First-principles data

With DFT (PBEsol), we obtain for Ba2AgHg3Ga6 intermetallic (#187) a formation energy from the elements of -0.30 eV atom⁻¹. Calculations on a (100) slab of GeSiCSn (#25) (5.4 Å thick layer) with DFT (PBEsol) yield a work function φ of 4.51 eV. Calculations on Pd2Rh2Ni intermetallic (#8) with PBEsol+DMFT yield a maximum dynamically screened moment of a d shell in the paramagnetic state of 0.390 μ_B, a largest equal-time local magnetic moment of any d shell of 1.301 μ_B and a quasiparticle mass enhancement factor m*/m_b of 1.558. Calculations on a (100) slab of YRhBi2 intermetallic (#129) (6.8 Å thick layer) with hybrid DFT (HSE06) yield an ionization energy of 4.12 eV. With DFT (PBEsol), we obtain for P substituting for B in RuB2 (Pmmn) (1 in 16) a substitutional energy of 1.44 eV. With hybrid DFT (HSE06), we obtain for a (010) slab of RhAsS (#29) (17.3 Å thick layer) an ionization energy of 5.27 eV. With DFT (r2SCAN), we obtain for SrAg6Zn6 intermetallic (#12) a cell parameter a of 10.67 Å, a cell length b of 9.259 Å and a lattice constant c of 5.160 Å. Calculations on a (010) slab of Sc3CoCu2 intermetallic (#65) (13.4 Å thick layer) with hybrid DFT (HSE06) yield a work function φ of 3.64 eV. With DFT (r2SCAN), we obtain for a (110) slab of Ta5Mn4Rh intermetallic (#123) (8.5 Å thick layer) an average nearest-neighbor distance of 2.549 Å, a slab thickness between the outermost nuclei of 6.642 Å and a minimum interatomic distance of 2.412 Å. Calculations on Sr3Fe2SnO9 (P-3) with DFT (r2SCAN) yield a DOS near E_F (about ±0.4 eV) of 0.085 states/eV per atom and a largest atomic spin magnetic moment of 3.365 μ_B. Calculations on a (100) slab of Ba3SiCl2 (#71) (9.4 Å thick layer) with hybrid DFT (HSE06) yield an ionization energy of 2.22 eV. With rVV10, we obtain for a freestanding sheet of Hf3TiS2Se6 (#12) (1 monolayer) a computed direct band gap of 0.204 eV. When USb2O6 (C2/m) is measured, the volume is 14.96 Å³/atom (diffraction). Calculations on USb2O6 (#12) with PET-MAD-S 1.6+D3(BJ) (machine-learned potential) yield a cell volume per atom of 14.8 Å3/atom. Calculations on V(As)⁰ (4-fold site) in LaCuCdAs2 (lanthanum copper cadmium arsenide) (#156) (45-site supercell, all Δμ = 0 relative to the elemental phases) with DFT (PBEsol) (remark: doubtful) yield an E_form of 2.13 eV. Calculations on Ca4Bi3SbO14 (C2/m) with hybrid DFT (HSE06) yield a mean nearest-neighbour (NN) distance of bismuth for a coordination number of 6 of 2.074 Å and a mean nearest-neighbour (NN) distance of antimony for a coordination number of 6 of 1.988 Å. With BLYP, we obtain for K(W) (5-fold site) in α-La2W2O9 (substitution level 1/4) a computed max. energy gap near E_F of 1.467 eV and a computed occupied-unoccupied gap of 0.621 eV. With r2SCAN+rVV10+SOC, we obtain for HfMoSn3Se10 (Cm) a DOS near E_F (about ±0.4 eV) of 0.299 states/eV per atom. With HSEsol, we obtain for a (110) slab of NaAuC2 (sodium gold carbide) (#123) (13.1 Å thick layer) an electron affinity χ of 3.95 eV. With r2SCAN+rVV10, we obtain for a (110) slab of Ti3TaMn2 intermetallic (#123) (8.4 Å thick layer) (remark: doubtful: it includes the strain energy of another functional's geometry) a surface energy γ of 2.77 J/m^2. With r2SCAN+rVV10, we obtain for the (110) surface of CoCrO4 (Cmcm) (13.4 Å film) an ionization energy of 5.50 eV. In the lab, bulk VO2 (P21/c) shows a band gap of 0.6 eV (298 K). Calculations on a (110) slab of VO2 (vanadium oxide) (#87) (14.1 Å thick layer) with DFT (r2SCAN) yield a computed band gap of 0.00 eV. With DFT (r2SCAN), we obtain for a (001) slab of FeCo2 intermetallic (#12) (15.8 Å thick layer) a work function φ of 4.09 eV. With r2SCAN+D3(BJ)-ATM, we obtain for the (110) surface of Cu8Al (I4/mmm) (10.8 Å film) a work function φ of 4.47 eV. With optB88-vdW, we obtain for a film with its surfaces parallel to the (100) planes of Ba2As (barium arsenide) (roughly 10 Å in thickness, outermost Ba sites occupied by Sr) a work function φ of 2.33 eV. Calculations on a (001) film of ScIrAl2 (about 14 Å thick (on the ordered crystal's own axes), with Tl for the outermost Al) with rev-vdW-DF2 yield a DOS near E_F (about ±0.2 eV) of 0.655 states/eV per atom. With DFT (PBEsol), we obtain for As(Sb) in Ba2Au4Ga3Sb (barium gold gallium antimonide) (#115) (substitution level 1/4) a substitutional energy of 0.11 eV. With DFT (PBEsol), we obtain for HfZr4N (P-1) (remark: doubtful: it relaxed to a cell whose proportions differ from the given one's by over 8%) a lowest Γ-point phonon frequency excluding acoustic modes (imaginary reported as negative) of 73.59 cm⁻¹. Calculations on ZrSnPtSe4S2 (#8) with r2SCANh (remark: doubtful: it includes the strain energy of another functional's geometry) yield a mixing enthalpy with respect to Cm ZrSnPtS6 and Cm ZrSnPtSe6 of -0.026 meV per atom. Calculations on Ga3Al19In2Sb24 (P31m) (middle pair) with HISS (remark: doubtful: it includes the strain energy of another functional's geometry) yield a pair interaction energy (negative = attractive) of -0.030 eV. Calculations on CuGeSiP3 (#8) with DFT (r2SCAN) yield a cell parameter a of 12.36 Å, a cell length b of 3.731 Å, a lattice constant c of 5.319 Å, a volumetric mass density of 3.854 g/cm³, an average nearest-neighbor distance of 2.249 Å and a conventional unit cell angle β of 115.4 deg. Calculations on a (010) slab of CsRbHOCl (#8) (8.6 Å thick layer) with hybrid DFT (HSE06) yield a surface energy γ of 0.19 J/m^2. Calculations on NbTi2Te6 (niobium titanium telluride) (#12) with r2SCAN+rVV10 yield a mean nearest-neighbour (NN) distance of tellurium for a coordination number of 3 of 2.778 Å.